Calculated properties

Calculations on ZnV2O6 (Pbcn) with DFT (r2SCAN) yield a theoretical band gap Eg of 2.5 eV. In the lab, ZnV2O6 (C2/m) shows a band gap of 2.09 eV (powder, diffuse reflectance). With r2SCAN+rVV10, we obtain for reedmergnerite (NaSi3BO8) a net magnetic moment μ of 0.0 Bohr magnetons per atom. With strained cells' stresses (r2SCAN), we obtain for monoclinic AlPN2 (Cc) (temperature: 300, bands: hse06, carriers: holes, doping: 19) a longitudinal elastic constant supplied to AMSET of 257 GPa. Calculations on zinc-blende CdS (F-43m) (start: r²SCAN) with GW (G0W0@r2SCAN) yield a theoretical band gap Eg of 2.4 eV. Experiment gives it a band gap of 2.42 eV (sphalerite, 298 K).